| crystal | space group | system | theory | remark | result | observed |
|---|---|---|---|---|---|---|
| Y4Sb3Bi | Pmmm, No. 47 | - | PET-OMat-S (machine-learned potential) | - | volume 30.4 Å³ per atom | - |
| Ga2Ni2Sr | I4/mmm, No. 139 | - | GGA-PBEsol | - | elastic constant C33 85.22 GPa; elastic constant C44 26.45 GPa; Poisson's ratio (Hill average) 0.369; longitudinal speed of sound in a polycrystal 3.803 km/s; transverse speed of sound in a polycrystal 1.733 km/s; elastic Debye temperature 223.4 K | - |
| In7NAs3Bi3 | R3m, No. 160 | - | GGA-PBEsol | - | density of states within about 0.4 eV of the Fermi level 0.191 states/eV per atom | - |
| C6N6O3 | P2_1, No. 4 | - | HISS | - | mean electron effective mass 2.30 electron masses | - |
| BiBa2Br | R-3m, No. 166 | ε_biax = -1% in the (0001) plane | PET-OMat-S (machine-learned potential) | - | energy relative to the unstrained cell 1.151 meV/atom; mean in-plane stress, positive in tension -0.412 GPa | - |
| MoC | P6_3/mmc, No. 194 | in the unit cell of MoN | HSE12s+SOC | - | calculated band gap 0.00 eV | unstrained MoC (phase not stated): band gap 0 eV (a metal, no gap) |
| Al2AuCo2IrMn2 | Imma, No. 74 | - | SevenNet-l3i5 (machine-learned potential) | doubtful: it relaxed to a cell whose proportions differ from the given one's by over 8% | volume 13.6 Å³ per atom | - |
| CdUO4 | R-3m, No. 166 | ε_biax = +1.5% in the (0001) plane | r²SCAN | - | lowest optical phonon at the zone centre (negative if imaginary) 91.88 cm⁻¹; mean electronic relative permittivity 6.319; long-wavelength refractive index (mean over directions) 2.514; birefringence (extraordinary less ordinary index) -0.240 | - |
| InAlPBi | P3m1 | - | PBEsol+D3(BJ) | - | formation energy 0.06 eV per atom | - |
| Al3Ni2Co | P-3m1, No. 164 | - | HSE | - | volume 11.6 Å³ per atom | - |
| Ga3B4N4P3 | R3m, No. 160 | pressurized to 3 GPa | r2SCAN+rVV10 | - | calculated band gap 0.00 eV | - |
| CdO | Fm-3m, No. 225 | ε_biax = +0.8% in the (001) plane | r2SCAN+D4 | - | density of states within about 0.2 eV of the Fermi level 0.053 states/eV per atom | - |
| InGe2Te3 | Immm, No. 71 | - | DFT-LDA | doubtful: it includes the strain energy of another functional's geometry | formation energy -0.13 eV per atom | - |
| SrCd6Zn4 | P-6m2 | - | GGA-PBEsol | - | volume 20.3 Å³ per atom | - |
| Cu2Rh3Lu3Mg | Amm2, No. 38 | - | r²SCAN | - | volume 17.9 Å³ per atom | - |
| MnGe | Pm-3m, No. 221 | in the unit cell of MnSi | r2SCAN-L | - | net magnetic moment 0.40 μB per atom | unstrained MnGe (cubic B20 (FeSi type), P213): saturation moment per atom 1 μB (ceramic, high-field magnetisation) |
| V2Si2O7 | Fd-3m, No. 227 | - | GGA-PBEsol | - | formation energy -2.54 eV per atom | - |
| ordered SnS0.2Se0.6Te0.2 | I4mm, No. 107 | pressurized to 1.5 GPa | r²SCAN | - | change in volume -3.480 % | - |
| WV2Ti | Immm, No. 71 | ε_biax = -2% in the (100) plane | HSE12s | - | density of states within about 0.2 eV of the Fermi level 1.073 states/eV per atom; mean Fermi velocity 3.450 10⁵ m/s; energy relative to the unstrained cell 8.155 meV/atom; mean in-plane stress, positive in tension -3.914 GPa | - |
| Pb2La4O | I4/mmm, No. 139 | - | GGA-PBEsol | doubtful: the average over energy may be far from the value at the Fermi level itself, and can even change the other way | density of states within about 0.2 eV of the Fermi level 1.186 states/eV per atom | - |
| P8Se11O | P1, No. 1 | - | HSE06+D3(BJ) | - | calculated smallest direct gap 2.681 eV | - |
| antifluorite Mg2Si | - | +2.4% strain along the [111] axis, no transverse cell relaxation | r²SCAN | - | calculated band gap 0.39 eV | unstrained Mg2Si (cubic, Fm-3m): band gap 0.77 eV |
| C5H4N2O2 | P2_1/m, No. 11 | pressurized to 1 GPa | HISS | - | calculated smallest direct gap 4.984 eV | - |
| Cs3H2F | I4/mmm | - | HSE | - | density 3.790 g/cm³; mean distance to the nearest neighbour 3.084 Å; lattice constant a 4.426 Å; lattice constant c 18.78 Å; shortest distance from Cs to another atom 3.055 Å | - |
| La2CrAlO6 | P4/mmm | - | AM05 | not the ground state | volume 11.1 Å³ per atom | - |
| delta′-NbN | - | - | optB88-vdW | - | density of states within about 0.2 eV of the Fermi level 0.212 states/eV per atom; mean Fermi velocity 4.310 10⁵ m/s | - |
| C16H8Br8GaS4Se8 | C2/c, No. 15 | under uniaxial strain of +0.5% in the [001] direction | r2SCAN+D3(BJ) | - | density of states within about 0.4 eV of the Fermi level 0.068 states/eV per atom | - |
| Y2Ga2Sn2N | I4/mmm | - | DFT-LDA | - | calculated band gap 0.00 eV | - |
| ordered Li0.5Na0.5BiTe2 | Imma, No. 74 | Imma ordering, 46% unlike pairs | GGA-PBEsol | - | energy relative to the P2/m order 0.106 meV/atom | - |
| C4H8N2Se4 | C2/m, No. 12 | - | vdW-DF | - | calculated smallest direct gap 0.524 eV | - |
| Rh3PO7 | R3m | - | SevenNet-0 (machine-learned potential) | - | lowest optical phonon at the zone centre (negative if imaginary) -55.78 cm⁻¹ | - |
| Sn2ScN3 | P-3m1, No. 164 | - | HSE | - | density of states within about 0.2 eV of the Fermi level 0.101 states/eV per atom | - |